HSE06 predicts that MgCuF<sub>4</sub> (space group P2<sub>1</sub>/c) (remark: doubtful: two programs disagree under PBEsol) has a calculated bandgap of 4.71 eV.
HISS predicts that Ba<sub>2</sub>SeH<sub>2</sub> (space group I4/mmm) ((100)-plane biaxial strain: +1%) has a lowest zone-center optical phonon frequency (negative if imaginary) of 71.35 cm⁻¹.
HSE06 gives VOs (space group Pm-3m) an E<sub>f</sub> of -0.34 eV atom⁻¹.
PET-OMAD-S (machine-learned potential) predicts that GaPO<sub>4</sub> (space group I-4) has a G<sub>Hill</sub> of 21.81 GPa, a VRH Young's modulus of 50.45 GPa, a single-crystal elastic constant C11 of 56.32 GPa, a single-crystal elastic constant C12 of -9.20 GPa, a single-crystal elastic constant C13 of 20.50 GPa and a single-crystal elastic constant C33 of 54.74 GPa.
r²SCAN predicts that Ag<sub>2</sub>Hg<sub>2</sub>Sc<sub>2</sub>TeS<sub>5</sub> (space group P1) has an electron effective mass of 0.34 m₀.
HISS predicts that Ti<sub>2</sub>CN (space group Pmmn) has a near-Fermi-level density of states (DOS, window half-width ≈ 0.2 eV) of 0.214 states/eV per atom.
LDA gives CdZnSe<sub>2</sub> (space group P-4m2) a calculated bandgap of 0.70 eV. As measured, CdZnSe2 (alloy, F-43m) has a band gap of 2.1 eV (experimental value quoted from Adachi's 2009 compilation).
HSE06 predicts that LiCaScF<sub>6</sub> (space group P3) (remark: doubtful) has an electron effective mass of 4.20 m₀.
HSE06 predicts that In<sub>7</sub>N<sub>2</sub>P<sub>4</sub>As (space group R3m) (under uniaxial strain of -2.25% in the [11-20] direction) has a mean atomic volume of 22.7 A^3/atom.
PBE0 gives Pb<sub>2</sub>SnSeTe<sub>2</sub> (space group C2) a mean atomic volume of 32.1 A^3/atom.
r2SCAN+D3(BJ) predicts that HfSSe (space group P3m1) (remark: without LO-TO splitting) has a highest-frequency Γ mode without LO–TO splitting of 324 cm⁻¹.
GGA-PBEsol predicts that Au<sub>2</sub>Cu (space group P4/nmm) (remark: without LO-TO splitting) has a highest-frequency Γ mode without LO–TO splitting of 219 cm⁻¹.